Crystal & Symmetry & System & Method & Remark & Largest spin moment on one atom [μB] & experimental value \\
\hline
vanadium indium aluminum oxide VIn2AlO6 & R3 & - & r2SCAN & - & 1.638 & - \\
OsClBr3 & Cc & - & r²SCAN+rVV10 & - & 1.177 & - \\
strontium lanthanum nickel oxide SrLaNiO4 & I4mm & (100) surface, 3.8 Å film & HSE12 & - & 0.982 & - \\
potassium rhodium fluoride KRhF6 & R-3m & (11-20) surface, 7.5 Å film & HSE06 & - & 1.370 & - \\
double perovskite Ba2MoNiO6 & Fm-3m & - & Hartree-Fock & not the ground state & 1.913 & ordered moment = 2.04 μB (for Ni, by neutron diffraction, on a powder) \\
M-type TbTaO4 & - & - & MGGAC & - & 5.838 & ordered moment = 7.5 μB (monoclinic fergusonite (M), for Tb, 1.5 K, powder neutron diffraction) \\
radium lanthanum osmium oxide Ra2LaOsO6 & Fm-3m & (110) surface, 6.1 Å film & HSE06 & not the ground state & 1.463 & - \\
orthorhombic CuGeO3 & Pmma & - & LDA & not the ground state; doubtful & 0.126 & - \\
TbAl3B4O12 & R32 & - & r2SCAN & - & 5.823 & - \\
LaCr2Si2C & P4/mmm & neutral La vacancy, 24-atom cell & r2SCAN & doubtful & 1.588 & - \\
cesium manganese fluoride CsMnF4 & P4/n & - & PBEsol & - & 3.329 & ordered moment = 4 μB (for Mn, 2.2 K, neutron powder diffraction) \\
In2Ge2O7 & Fd-3m & substitutional rhenium on the germanium site, 1 in 8 & HSE12s & doubtful: differences from other cells or methods may come from unequal k-meshes, smearings or other settings & 1.746 & - \\
cesium ruthenium oxide Cs4RuO4 & I4/m & (100) surface, 4.3 Å film & r²SCAN+D3(BJ) & not the ground state & 1.110 & - \\
nickel tin oxide NiSnO3 & R-3 & (0001) surface, 9.2 Å film & SOGGA & - & 1.541 & - \\
magnesium cobalt copper oxide MgCoCuO3 & Pmn21 & - & HSE06 & - & 2.638 & - \\
H4CoO2Br2 & C2/m & neutral hydrogen vacancy, 27-atom cell & PBEsol & doubtful: the result may have an error that comes from the set-up or the analysis & 2.525 & - \\
rubidium sodium iridium fluoride RbNaIrF6 & P312 & - & SCAN+rVV10 & - & 0.764 & - \\
Ge2Si & P31m & neutral Si vacancy, 36-atom cell & HSE06 & - & 0.189 & - \\
calcium vanadium oxide CaVO3 & - & (100)-oriented slab, about 8 Å thick & HSE06 & - & 0.928 & - \\
wurtz-stannite MgCu2SiS4 & - & substitutional hafnium on the copper site, 1 in 8 & optB86b-vdW & doubtful: differences from other cells or methods may come from unequal k-meshes, smearings or other settings & 0.407 & - \\
manganese tin sulfide Mn2SnS6 & C2/m & - & HSE06 & - & 3.466 & - \\
iron selenide Fe3Se4 & R-3 & - & PBEsol & - & 1.441 & Fe3Se4 (monoclinic Cr3S4 type, C2/m): ordered moment = 2.27 μB (powder, for Fe, 4.2 K, neutron diffraction) \\
gamma-CuMoO4 & - & substitutional iron on the copper site (site 1 of 3), 1 in 6 & r2SCAN & - & 3.919 & - \\
YMoW3Cu3O12 & R-3 & - & PBEsol & doubtful: differences from other cells or methods may come from unequal k-meshes, smearings or other settings & 0.950 & - \\
mcbirneyite (Cu3V2O8) & - & - & r2SCAN & - & 0.687 & - \\
Ag2MnGeS4 & I-4 & - & PBEsol & - & 3.985 & - \\
CsH4AlO2F4 & C2/c & neutral hydrogen vacancy (site 2 of 2), 24-atom cell & MS1 & doubtful: differences from other cells or methods may come from unequal k-meshes, smearings or other settings & 0.739 & - \\
manganese zinc nitride MnZn2N3 & Cmc21 & (100) surface, 14.1 Å film & HSE03 & not the ground state & 1.975 & - \\
magnesium cobalt oxide MgCoO3 & R-3 & (0001) surface, 9.0 Å film & WC & - & 0.691 & - \\
barium manganese tungsten oxide BaMnWO6 & P312 & - & r2SCAN & - & 2.652 & - \\
Rb6Ag3Cr3Se2Cl16 & P1 & middle pair & HSE06 & - & 2.972 & - \\
elpasolite Rb2NaErF6 & - & - & TASK & - & 2.829 & - \\